DFT results

TaNbV2O10 (space group Amm2)
functional: DFT-PBEsol
average volume per atom: 15.5 Å^3/atom

KTaF6 (space group Fm-3m)
functional: PET-MAD-S 1.6 (machine-learned potential)
average volume per atom: 23.5 Å^3/atom

MgSeF (space group C2/m)
functional: SevenNet-0 (machine-learned potential)
average volume per atom: 19.7 Å^3/atom

NaSr2O6I (space group R-3)
functional: r2SCAN+D4
average volume per atom: 13.4 Å^3/atom

NiPdO2 (space group I4122)
functional: PET-OMAD-S (machine-learned potential)
average volume per atom: 10.9 Å^3/atom

Hf2SSe2Te (space group Pm)
functional: rVV10
average volume per atom: 26.9 Å^3/atom

LiSc2NbO6 (space group R3), +1.5% (0001) biaxial strain
functional: DFT (LDA)
average volume per atom: 11.2 Å^3/atom

rock-salt BaTe (space group Fm-3m), +1.5% biaxial strain in the (001) plane
functional: DFT (LDA)
average volume per atom: 41.4 Å^3/atom
experiment: unstrained BaTe (Fm-3m): volume = 42.62 Å³/atom (diffraction)

Ba3SrGe2Se8 (space group Pm)
functional: DFT-PBEsol
average volume per atom: 29.5 Å^3/atom

LiGaSTe (space group Cc)
functional: DFT-HSE06
average volume per atom: 24.6 Å^3/atom

AlGa3S2Se4 (space group Cm)
functional: DFT-r2SCAN
average volume per atom: 27.6 Å^3/atom

cobalt dioxide (CoO2) (space group R-3m)
functional: HSE06+D3(BJ)
average volume per atom: 10.0 Å^3/atom
experiment: CoO2 (Cm): volume = 10.12 Å³/atom (diffraction)

Mg2Mn3O8 (space group P63mc)
functional: DFT-PBEsol
remark: doubtful: the cells may differ in a second way, such as a distortion that only some of them made, so their differences needn't come from the stated change
average volume per atom: 10.1 Å^3/atom

Zn2Cd2SeS3 (space group P1)
functional: DFT (LDA)
average volume per atom: 21.0 Å^3/atom

copper disulfide (CuS2) (space group Pnnm)
functional: MS0
average volume per atom: 16.5 Å^3/atom
experiment: CuS2 (P21): volume = 15.46 Å³/atom (293 K, diffraction)

ordered NbSe0.25S0.75 (space group P-6m2)
functional: DFT-PBEsol
average volume per atom: 15.7 Å^3/atom

Pd2Au (space group Immm)
functional: EAM (force field)
average volume per atom: 15.5 Å^3/atom

dolomite CaMgC2O6 (space group R-3)
functional: DFT-r2SCAN
average volume per atom: 10.6 Å^3/atom
experiment: volume = 10.69 Å³/atom (diffraction)

SrLaAgGe (space group F-43m)
functional: MACE-MPA-0 (machine-learned potential)
average volume per atom: 27.5 Å^3/atom

RbMg4P2As (space group P4/mmm), +1.2% strain applied along the [100] axis
functional: PET-OMat-S+D3(BJ) (machine-learned potential)
average volume per atom: 24.1 Å^3/atom

Nb2Pb (space group I4/mmm)
functional: DFT-HSE06
average volume per atom: 19.6 Å^3/atom

ZnTl2SnP4 (space group I-42m)
functional: DFT-r2SCAN
average volume per atom: 25.0 Å^3/atom

YAu (space group Cmcm)
functional: DFT-HSE06
average volume per atom: 24.0 Å^3/atom
experiment: YAu (Pm-3m): volume = 22.54 Å³/atom (diffraction)

TiRhAs (space group F-43m)
functional: DFT (LDA)
average volume per atom: 16.2 Å^3/atom
experiment: TiRhAs (Pnma): volume = 14.88 Å³/atom (diffraction)

ordered GaSe0.5S0.5 (space group P3m1), +1% strain applied along the [1-100] axis
functional: rVV10
average volume per atom: 24.1 Å^3/atom

AgCu2Bi (space group Pmmn)
functional: DFT-r2SCAN
average volume per atom: 17.9 Å^3/atom

CaPbN2 (space group I-42d)
functional: DFT-PBEsol
average volume per atom: 17.1 Å^3/atom

HfPbSe3Te (space group P3m1), +2.4% (0001) biaxial strain
functional: r2SCAN+D3(BJ)
average volume per atom: 28.7 Å^3/atom

Sr2Ru4Ge2AsP (space group Amm2), +2% (100) biaxial strain
functional: AM05
average volume per atom: 18.9 Å^3/atom

CsLiZrBr4Cl2 (space group C2)
functional: DFT-r2SCAN
average volume per atom: 36.1 Å^3/atom

ZrTiN2 (space group P4/mmm)
functional: DFT-r2SCAN
average volume per atom: 10.9 Å^3/atom

KHBr2 (space group I4/mcm)
functional: DFT (LDA)
average volume per atom: 24.5 Å^3/atom